| compound | symmetry | case | functional | volume [Å³ per atom] | experimental value |
|---|---|---|---|---|---|
| Ta4NbW | C2/m | +1.6% (010) biaxial strain | HSE06 | 17.9 | - |
| SrHfV2O8 | C2/m | +1.5% [001] uniaxial strain | PBEsol | 15.3 | - |
| Ag2Ga2S3Te | C2 | +1.5% (010) biaxial strain | PET-OMat-S (machine-learned potential) | 24.5 | - |
| Cd2BeSSe2 | P3m1 | - | r2SCAN | 23.6 | - |
| GaAl2P2Sb | I-4m2 | at 4 GPa | TM | 21.8 | - |
| SrMgAg | P4/nmm | - | HISS | 29.7 | - |
| Mg2Zn3S4Te | R3m | +0.75% biaxial strain in the (0001) plane | r2SCAN+rVV10+SOC | 22.6 | - |
| MgHgS2 | R3m | at 3 GPa | PET-OMAD-S+D3(BJ) (machine-learned potential) | 22.1 | - |
| SrTiGe | P4/nmm | - | PBEsol | 26.5 | - |
| Fe6Ni3SiGe2 | Imm2 | - | HSE06 | 11.8 | - |
| ordered ZnS0.8Te0.2 | R3m | - | SCAN+rVV10 | 20.8 | - |
| SiC | P42/mnm | - | r2SCAN+D4 | 10.7 | SiC (24-layer polytype, R3m): volume = 10.37 Å³/atom (diffraction) |
| B3 zinc oxide | - | - | MACE-MPA-0 (machine-learned potential) | 12.4 | ZnO (P63mc): volume = 11.90 Å³/atom (298 K, diffraction) |
| In3BN4 | P-43m | - | LAK | 12.9 | - |
| B19 MoRh | Pmma | - | optB88-vdW | 14.7 | - |
| HfZrS3Se | Pm | +2% uniaxial strain along [001] | PET-OMat-S+D3(BJ) (machine-learned potential) | 22.7 | - |
| LiHfPtIn | F-43m | - | WC | 16.8 | - |
| Cd2Sn2SSe2Te | Pmm2 | - | r2SCAN+SOC | 25.8 | - |
| AgAu2Al | P63/mmc | - | PET-OMat-S (machine-learned potential) | 18.4 | - |
| Zr3TiP2Te4 | Pm | - | HSE06+D3(BJ) | 22.3 | - |
| InGa2Al3As6 | P3m1 | - | HSE06 | 23.7 | - |
| YSc2In2N5 | I4/mmm | - | SevenNet-0 (machine-learned potential) | 12.8 | - |
| Ag2Zn2AlGaTe6 | P1 | - | HSE06 | 30.3 | - |
| α-bismuth(III) oxide | - | +1.6% (001) biaxial strain | PBEsol | 16.6 | unstrained Bi2O3 (P21/c): volume = 16.47 Å³/atom (diffraction) |